[LDA] Pt2Cu3 [C2/m]: calculated band gap = 0.00 eV
[r2SCAN-L] Al4PAs2Sb [P-4m2]: calculated band gap = 1.32 eV
[LC-ωPBE] LaCu2BiO2S2 [P4mm, tetragonal]: calculated band gap = 6.10 eV
[HISS] wurtzite boron phosphide, -1.2% uniaxial strain along [0001]: calculated band gap = 2.05 eV [measured: unstrained BP (F-43m): band gap = 2.2 eV (powder, optical spectroscopy)]
[DD-r2SCANH] LiTiRhPb [F-43m, cubic]: calculated band gap = 1.38 eV
[HISS+SOC] Si3Ge3N8 [R-3m], on the lattice of Zr3Si3N8: calculated band gap = 3.05 eV
[HISS] SrAg5 [P6/mmm], on the lattice of SrMg5: calculated band gap = 0.00 eV
[HSE06] CGe2 [I4_1/amd, tetragonal]: calculated band gap = 0.00 eV
[r2SCANh] SnSi3 [P3m1], at 4 GPa: calculated band gap = 0.49 eV
[HSE06] Zn2Cu [P4/nmm, tetragonal], on the lattice of Ag2Cu: calculated band gap = 0.00 eV
[HSE06] Cd3Sb2S4Te2 [R-3m, rhombohedral]: calculated band gap = 0.86 eV
[LDA+U] ZnCrF6 [R-3, rhombohedral] (remark: doubtful: it relaxed to a cell whose proportions differ from the given one's by over 8%): calculated band gap = 0.00 eV
[r2SCAN] MgPb2SnTe3S [Pm]: calculated band gap = 0.43 eV
[PBEsol] Cd2Sn2BiAs3 [C2, monoclinic]: calculated band gap = 0.00 eV
[HSE06] ordered Mg0.25Cd0.25Zn0.5S [I-42m, tetragonal], +0.75% uniaxial strain along [110]: calculated band gap = 3.21 eV
[r2SCAN] ZnCdBr4 [P2221]: calculated band gap = 3.46 eV